First-principles data

Within DFT-PBE, hexagonal ZrTaN2 (#174) (keeping the TaRuN2 lattice) (remark: doubtful) is found to have an electronic DOS in a window of about ±0.4 eV centered on the Fermi energy of 0.398 states/eV per atom. trigonal AlGa3In2N6 (#156) was studied in SevenNet-0 (machine-learned potential), where its mean atomic volume equals 12.9 Å³/atom. Within DFT (LDA), WNbCN (P4/mmm) is found to have a mean atomic volume of 10.3 Å³/atom. Within Tersoff (force field), 4H-Ge (+3% biaxial strain parallel to (10-10)) is found to have a strain energy Es of 20.92 meV per atom and a ⟨σ∥⟩ (tension positive) of 4.690 GPa. Within DFT-r2SCAN, tetragonal Pb2Pd (#140) (+1% biaxial strain in (001), no Poisson relaxation) is found to have an electronic DOS in a window of about ±0.2 eV centered on the Fermi energy of 0.489 states/eV per atom, a strain energy Es of 2.291 meV per atom and a ⟨σ∥⟩ (tension positive) of 1.565 GPa. hexagonal CoAg (#187) was studied in MACE-MPA-0 (machine-learned potential), where its isotropic shear modulus μ (Hill approximation) equals 47.20 GPa, its E_VRH equals 126.8 GPa, its c11 equals 240.3 GPa, its c12 equals 145.4 GPa, its c13 equals 67.62 GPa and its c33 equals 197.4 GPa. tetragonal Ni3PtCo3Fe (#115) (ε_[001] = +1.6%, uniaxial) was studied in vdW-DF-C09, where its computed bandgap equals 0.00 eV. Within r2SCAN0, trigonal SiSSe (#156) (shear strain of +2.25% between the [1-100] and [0001] directions) is found to have a computed lowest direct bandgap of 3.105 eV. 1T-HfSe2 (P-3m1) was studied in r2SCAN+rVV10, where its lowest optical phonon frequency at Γ (imaginary shown as negative) equals 104.2 cm-1. Within PBE+D3(BJ), orthorhombic GaIn2Sb2As (#44) is found to have a mean atomic volume of 31.0 Å³/atom. TiMoCo3Al3 (R-3m) was studied in SCAN, where its computed bandgap equals 0.00 eV. monoclinic YGa5N6 (#8) was studied in GFN1-xTB (tight binding) (remark: without LO-TO splitting), where its top zone-centre optical mode equals 593 cm-1. A two-dimensional crystal of GaInTe2 was studied in DFT-PBEsol, where its computed bandgap equals 1.40 eV. Within MACE-MPA-0 (machine-learned potential), cubic ZnMgY4Te8 (#216) (external pressure of 0.5 GPa) is found to have a mean atomic volume of 34.7 Å³/atom. cubic NbNaO3 (#221) was studied in DFT-PBEsol, where its lattice constant a equals 3.942 angstrom, its density equals 4.442 g/cm3, its average distance from each atom to its closest neighbor equals 2.134 angstrom and its min. NN distance for Nb equals 1.971 angstrom. As measured, it has a = 3.93 Å (phase I, cubic perovskite, approximate value). As measured, NbNaO3 (lueshite, Pbcm) has a density of 4.44 g/cm³. Within DFT-PBEsol, rhombohedral ScLiF4 (#166) (remark: doubtful) is found to have an electron effective mass of 7.74 m_0. orthorhombic SnSiO4 (#65) (ε_[001] = +1%, uniaxial) was studied in DFT-PBE, where its computed lowest direct bandgap equals 1.739 eV. InGa3Te2Se2 (P3m1) (-1.6% biaxial strain in the (0001) plane) was studied in PBE+D3(BJ), where its ε⊥ (normal to the (0001) plane) equals 0.883 %. monoclinic FeCr3As4 (#10) was studied in PET-OMat-S (machine-learned potential), where its isotropic shear modulus μ (Hill approximation) equals 42.16 GPa and its E_VRH equals 110.6 GPa. BaFe2HfO6 (R3) (-3.6% biaxial strain in the (0001) plane) was studied in DFT-PBEsol, where its lattice constant a equals 5.221 angstrom, its length of lattice vector c equals 14.73 angstrom, its density equals 7.499 g/cm3, its average distance from each atom to its closest neighbor equals 2.003 angstrom, its d_min(Ba–first shell) equals 2.568 angstrom and its distance from Ba to its farthest first-shell neighbor equals 2.734 angstrom. A two-dimensional crystal of ZrHf2S4Se2 (uniaxial ε = +1.6% along the shortest lattice translation) was studied in HSE06@PBE, where its computed bandgap equals 1.99 eV. monoclinic ZnSn7Se8 (#8) was studied in DFT-r2SCAN, where its computed bandgap equals 0.39 eV. Within rev-vdW-DF2, hexagonal BP (#194) is found to have a mean atomic volume of 15.9 Å³/atom. Experiment gives BP (F-43m) a volume of 11.77 Å³/atom (diffraction). Within r2SCAN+D3(BJ), alpha-SnO (P4/nmm) (-1% biaxial strain in the (001) plane) is found to have a mean atomic volume of 17.0 Å³/atom. In the lab, unstrained SnO (P4/nmm) shows a volume of 18.13 Å³/atom (296 K, diffraction). orthorhombic Ni2GeSi (#25) was studied in DFT-PBE (remark: doubtful: it includes the strain energy of another functional's geometry), where its enthalpy of formation equals -0.28 eV atom⁻¹. Within DFT-PBEsol, tetragonal Ru3FeLa4Si4 (#121) is found to have a bulk modulus of 76 GPa. Ni was studied in DFT-PBE, where its bulk modulus equals 197 GPa. Measurements on it find a bulk modulus of 172.2 GPa (single crystal, 303 K, rectangular parallelepiped resonance). monoclinic HgMn3S3Se (#6) was studied in PET-OMat-S+D3(BJ) (machine-learned potential), where its enthalpy of formation equals -0.48 eV atom⁻¹. Within DFT-PBE, hexagonal GaInSc2O6 (#187) is found to have a hole eff. mass (directional harmonic avg.) of 1.276 m_0. tetragonal Sc2O2Te (#139) was studied in DFT-HSE06, where its computed bandgap equals 0.59 eV. monoclinic La2KRbS4 (#12) was studied in PET-OMat-S (machine-learned potential), where its enthalpy of formation equals -1.91 eV atom⁻¹. cubic SnInNi2 (#225) was studied in DFT-PBE, where its lattice constant a equals 6.332 angstrom, its density equals 9.183 g/cm3, its average distance from each atom to its closest neighbor equals 2.742 angstrom, its d_min(In–first shell) equals 2.742 angstrom and its distance from In to its farthest first-shell neighbor equals 2.742 angstrom.